Computed values

orthorhombic RuTiS$_{4}$ (space group Cmmm), at 2.5 GPa by DFT-PBEsol → V/N 17.6 A^3/atom
ScTeCl, sheet, on the lattice of GaTeCl by DFT-PBE → ionization potential 7.16 eV
trigonal Sn$_{2}$Ge$_{5}$C (space group P3m1) by DFT-PBE (remark: without LO-TO splitting) → highest Γ-point phonon frequency 544 1/cm
cristobalite-type germanium(IV) oxide (space group P4$_{1}$2$_{1}$2), biaxially strained by +1.2% in the (001) plane by DFT-PBEsol → V/N 15.1 A^3/atom [experiment: unstrained GeO2 (P42/mnm): volume 9.26 Å³/atom (diffraction)]
tetragonal VMnAs (space group P4/nmm), biaxially strained by +0.75% in the (100) plane by DFT-PBEsol (remark: doubtful: the cells may differ in a second way, such as a distortion that only some of them made, so their differences needn't come from the stated change) → density of electronic states g(E) within roughly 0.2 eV on either side of the Fermi level 1.131 states/eV per atom, spin polarization P close to the Fermi level 1.76 %, largest on-site spin moment 2.289 μ_B, energy difference ΔE with respect to the unstrained lattice 0.111 meV atom⁻¹, average in-plane stress (tensile positive) 0.359 GPa
hexagonal SnSSe (space group P6$_{3}$mc), with the lattice vectors of WSSe by DFT-r2SCAN → density of electronic states g(E) within roughly 0.2 eV on either side of the Fermi level 0.489 states/eV per atom
Sr2MgWO6 (space group I4/m), -1% biaxial strain in the (001) plane by DFT-PBE (remark: doubtful) → directionally averaged hole effective mass (harmonic mean) 2.047 m_e
orthorhombic InAl$_{2}$As$_{2}$Sb (space group Imm2), -3% [001] uniaxial strain, lateral dimensions fixed by DFT-r2SCAN → nearest-neighbor distance averaged over all atoms 2.519 Å, minimum first-shell coordination distance d$_{min}$ of In 2.612 Å, longest In–X distance (X = first-shell neighbor) 2.741 Å
Ga3Al3PAs5 (space group P3m1) by GFN1-xTB (tight binding) (remark: without LO-TO splitting) → highest Γ-point phonon frequency 404 1/cm
Cs4TiSnI12 (space group R-3m) by MACE-MPA-0 (machine-learned potential) (remark: without LO-TO splitting) → highest Γ-point phonon frequency 178 1/cm
rock-salt vanadium(IV) carbide (space group Fm$\bar{3}$m), biaxially strained by +1.6% in the (001) plane by RPBE (remark: without LO-TO splitting) → highest Γ-point phonon frequency 541 1/cm
trigonal Cu$_{2}$InGaO$_{4}$ (space group P$\bar{3}$m1) by RPBE → formation energy from the elements -1.11 eV atom⁻¹
tetragonal Au$_{3}$Ag$_{2}$Cu$_{7}$ (space group P$\bar{4}$m2) by EAM (force field) → V/N 14.2 A^3/atom
hexagonal MnNi (space group P$\bar{6}$m2) by DFT-PBEsol (remark: not the ground state; doubtful) → V/N 10.3 A^3/atom [experiment: MnNi (P4/mmm): volume 11.89 Å³/atom (diffraction)]
SrFe2P4O14 (space group P-1), no spin by PBEsol0 → calculated bandgap 0.00 eV
rock-salt rubidium bromide (space group Fm$\bar{3}$m) by revPBE → low-frequency dielectric constant 6.7 [experiment: static permittivity 4.51 (4.2 K)]